LiNbO$_{2}$ (P6$_{3}$/mmc), with +1% equibiaxial strain applied parallel to (0001) by TPSS => computed widest gap near the Fermi level 1.591 eV, computed gap between filled and empty levels 1.591 eV
CaBe$_{2}$Ge$_{2}$ (P4/nmm), (100) slab, slab thickness = 6.0 Å by PBEsol+D3 => density of states within about 0.2 eV of the Fermi level 0.364 states/eV per atom
Nb$_{2}$WMo$_{2}$ (R$\bar{3}$m) by r2SCAN => density of states within about 0.2 eV of the Fermi level 0.491 states/eV per atom
W3Ge2Si4 (I4/mmm) by PBE => lattice constant a 3.269 Å, lattice constant c 24.03 Å
rocksalt ZrC (Fm$\bar{3}$m), (001) slab, slab thickness = 14.0 Å by r2SCAN => work function 4.06 eV [observed: ZrC (Fm-3m): work function = 3.8 eV]
InGa2AlO6 (R3), neutral Ga vacancy (site 1 of 2), 40-atom cell, from the pure elements by MACE-MPA-0 (machine-learned potential) => formation energy 7.74 eV
Pb2ZrTiO6 (Pmm2), neutral Zr-on-Pb antisite, 30-atom cell by AM05 (remark: doubtful: the moment doesn't fit the electron count, so bands are partly filled on this k-mesh) => net spin moment of the cell 1.424 μB, largest spin moment on one atom 0.404 μB
In$_{3}$Ga$_{2}$AlP$_{6}$ (C2), (100) slab, slab thickness = 12.0 Å by PBE (remark: doubtful: it includes the strain energy of another functional's geometry) => surface energy 0.66 J/m2
BaCr$_{2}$As$_{2}$ (I4/mmm), (101) slab, slab thickness = 3.8 Å by PBEsol (remark: not the ground state) => surface energy 1.11 J/m2
TaNbN (P3m1), (11$\bar{2}$0) slab, slab thickness = 4.6 Å by PBEsol => work function 3.58 eV
α-Ti (P63/mmc), (0001) surface, 13.9 Å film by SCAN (remark: doubtful: it includes the strain energy of another functional's geometry) => surface energy 2.19 J/m2 [observed: Ti (P63/mmc): mean surface energy = 1.7 J/m²]
Be$_{4}$HfTi$_{3}$Si$_{4}$ (P2/m), substitutional Y impurity at the Ti site (Y$_\text{Ti}$) (site 3 of 3), sublattice concentration 1/6 by PBE (remark: doubtful: it includes the strain energy of another functional's geometry) => substitution energy 0.40 eV
tetragonal PbTiO$_{3}$, neutral Ti vacancy (V$_\text{Ti}$), 30-atom supercell, referenced to the pure elements by PBE (remark: doubtful: it includes the strain energy of another functional's geometry) => formation energy 12.84 eV
Ta$_{4}$Nb$_{2}$CN$_{2}$ (C2) by r2SCAN => mean distance from Ta to its 3 nearest neighbours 2.164 Å, mean distance from Nb to its 3 nearest neighbours 2.175 Å
γ-InSe (R3m), sheet, layer number N = 1 by HSE06@PBE => ionization potential 6.44 eV
K4CdAs2 (R-3m), Ba substituting for K (10-fold site), 1 in 16 by PBE (remark: doubtful: it includes the strain energy of another functional's geometry) => substitution energy -0.41 eV
δ-GaSe (P6$_{3}$mc), sheet, layer number N = 1 by r²SCAN+D3(BJ) => hole mass (harmonic mean over directions) 2.932 m_e
PbSiC$_{2}$ (P6$_{3}$mc), (11$\bar{2}$0) slab, slab thickness = 6.8 Å by PBE => electron affinity 3.21 eV
TaSnSe4 (P-3m1), In substituting for Ta, 1 in 4 by PBE+D3(BJ) => density of states within about 0.4 eV of the Fermi level 0.246 states/eV per atom
MgO, (0001) film, about 11 Å thick, with zinc in place of the outermost magnesium by LDA => computed smallest direct gap 2.361 eV
WMoS$_{2}$Se$_{2}$ (P3m1), substitutional P impurity at the Se site (P$_\text{Se}$) (next to 3 Mo), sublattice concentration 1/8 by PBE+D3(BJ) => substitution energy 1.19 eV
HfSeTe (P3m1), sheet, layer number N = 1 by rev-vdW-DF2 (remark: doubtful) => work function 4.91 eV
Sr$_{2}$FeO$_{4}$, (001) film, thickness: approx. 12 Å, indexing: ordered cell, substitution: Mg for outermost Sr by PBEsol => work function 4.72 eV
In$_{2}$GaAlP$_{4}$ (R3m), neutral Ga antisite on the Al site (Ga$_\text{Al}$), 32-atom host supercell by AM05 => computed widest gap near the Fermi level 0.917 eV, computed gap between filled and empty levels 0.917 eV [observed: undoped Al0.25Ga0.25In0.5P (alloy, F-43m): band gap = 2.25 eV (disordered alloy, at direct-indirect crossover composition)]
ZrSe2 (P21/c), Nb substituting for Zr, 25% Nb by r2SCAN => net spin moment of the cell 1 μB, largest spin moment on one atom 0.652 μB
SnGeSbGaTe$_{5}$ (P3m1) by rVV10 => volume 31.1 Å³/atom
InGa$_{2}$PAs$_{2}$ (P3m1), substitutional Mg impurity at the Ga site (Mg$_\text{Ga}$) (next to 1 As and 3 P), sublattice concentration 1/8 by PW91 (remark: doubtful: it includes the strain energy of another functional's geometry) => substitution energy -0.08 eV
Hf3Zr2N5 (C2/m), neutral N vacancy (next to 2 Hf and 4 Zr), 30-atom cell by PBEsol => mean outward shift of the defect site's first shell of neighbours 0.046 Å, largest shift of a host atom 0.057 Å
Al$_{2}$In$_{2}$PAs$_{2}$Sb (Pmm2) by PBE => density 4.489 g/cm³, mean distance to the nearest neighbour 2.534 Å, lattice constant a 4.250 Å, lattice constant b 8.503 Å, lattice constant c 6.000 Å, mean distance from In to its 4 nearest neighbours 2.678 Å
HfZr2N3 (P-3m1), (10-10) surface, 11.1 Å film by rev-vdW-DF2 => density of states within about 0.2 eV of the Fermi level 0.393 states/eV per atom
wurtzite ZnTe (P63mc) by PBEsol => lattice constant a 4.278 Å, lattice constant c 7.042 Å, density 5.742 g/cm³, mean distance to the nearest neighbour 2.625 Å, mean distance from Zn to its 4 nearest neighbours 2.627 Å [observed: a = 4.27, c = 6.99 Å (diffraction); ZnTe (zincblende, F-43m): density = 5.6 g/cm³ (300 K)]
AlInPO5 (P1) by r2SCAN => density 4.551 g/cm³, mean distance to the nearest neighbour 1.677 Å, lattice constant a 4.924 Å, lattice constant b 6.465 Å, lattice constant c 6.858 Å, mean distance from In to its 5 nearest neighbours 2.367 Å